tetragonal Pt2NbMg (space group No. 139) | r²SCAN | maximum local magnetic moment 0.55 μ_B | volume magnetization μ0M 0.18 T | modulus of the electron spin polarization P(EF) 62 % | lowest energy among non-FM spin configurations, referenced to FM 25 meV per magnetic atom
cubic WNiBa2O6 (space group No. 225) | r²SCAN+U+rVV10 | maximum local magnetic moment 1.73 μ_B | volume magnetization μ0M 0.00 T | lowest energy among non-FM spin configurations, referenced to FM -12 meV per magnetic atom [measured: ordered moment 2.3 μB (perovskite, for Ni, neutron diffraction)]
hexagonal Co6TmSi4 (space group No. 187) | r²SCAN (remark: 4f moments left out; the magnetic order is undecided) | maximum local magnetic moment 0.58 μ_B | volume magnetization μ0M 0.00 T | modulus of the electron spin polarization P(EF) 0.00 % | lowest energy among non-FM spin configurations, referenced to FM -4 meV per magnetic atom
rhodonite (MnSiO3) | r²SCAN+U (remark: the magnetic order is undecided) | maximum local magnetic moment 4.26 μ_B | volume magnetization μ0M 0.20 T | lowest energy among non-FM spin configurations, referenced to FM -6 meV per magnetic atom
monoclinic MgAg3F6 (space group No. 14) | r²SCAN (remark: the magnetic order is undecided) | maximum local magnetic moment 0.53 μ_B | volume magnetization μ0M 0.09 T | lowest energy among non-FM spin configurations, referenced to FM 0.0 meV per magnetic atom
tetragonal Zn2Au4Ce (space group No. 139) | r²SCAN (remark: the magnetic order is undecided) | maximum local magnetic moment 0.94 μ_B | volume magnetization μ0M 0.00 T | modulus of the electron spin polarization P(EF) 0.00 % | lowest energy among non-FM spin configurations, referenced to FM -1 meV per magnetic atom
tetragonal CrZr5Sb2 (space group No. 140) | r²SCAN | maximum local magnetic moment 2.84 μ_B | volume magnetization μ0M 0.00 T | modulus of the electron spin polarization P(EF) 0.00 % | lowest energy among non-FM spin configurations, referenced to FM -79 meV per magnetic atom
triclinic Zr7RhO16 (space group No. 1) | r²SCAN (remark: the magnetic order is undecided) | maximum local magnetic moment 0.52 μ_B | volume magnetization μ0M 0.04 T | lowest energy among non-FM spin configurations, referenced to FM 0.0 meV per magnetic atom
triclinic V2Gd2O7 (space group No. 2) | r²SCAN+U (remark: the magnetic order is undecided) | maximum local magnetic moment 6.85 μ_B | volume magnetization μ0M 0.73 T | lowest energy among non-FM spin configurations, referenced to FM 0.0 meV per magnetic atom
orthorhombic TcU2 (space group No. 65) | r²SCAN+rVV10 | maximum local magnetic moment 1.28 μ_B | volume magnetization μ0M 0.05 T | modulus of the electron spin polarization P(EF) 11 % | lowest energy among non-FM spin configurations, referenced to FM -4 meV per magnetic atom
Ni2Mo3O8 (space group P63mc) | r²SCAN+U (remark: the magnetic order is undecided) | maximum local magnetic moment 1.70 μ_B | volume magnetization μ0M 0.33 T | lowest energy among non-FM spin configurations, referenced to FM -1 meV per magnetic atom [measured: ordered moment 1.1 μB (hexagonal, polar honeycomb M2Mo3O8 type, single crystal, for Ni, 2 K, single-crystal neutron diffraction)]
tetragonal RhMn2Ti3 (space group No. 123) | r²SCAN | maximum local magnetic moment 1.09 μ_B | volume magnetization μ0M 0.09 T | modulus of the electron spin polarization P(EF) 64 %
tetragonal Ga16MnBi7S32 (space group No. 79) | r²SCAN (remark: the magnetic order is undecided) | maximum local magnetic moment 4.28 μ_B | volume magnetization μ0M 0.03 T | lowest energy among non-FM spin configurations, referenced to FM 0.0 meV per magnetic atom
cubic PbTi3B (space group No. 221) | r²SCAN (remark: the magnetic order is undecided) | maximum local magnetic moment 0.21 μ_B | volume magnetization μ0M 0.00 T | modulus of the electron spin polarization P(EF) 0.00 % | lowest energy among non-FM spin configurations, referenced to FM -3 meV per magnetic atom
tetragonal Hg3Zr5 (space group No. 140) | r²SCAN | maximum local magnetic moment 0.47 μ_B | volume magnetization μ0M 0.21 T | modulus of the electron spin polarization P(EF) 3 % | lowest energy among non-FM spin configurations, referenced to FM 6 meV per magnetic atom
monoclinic CaYO4 (space group No. 8) | r²SCAN+rVV10 | maximum local magnetic moment 0.31 μ_B | volume magnetization μ0M 0.00 T | lowest energy among non-FM spin configurations, referenced to FM -2 meV per magnetic atom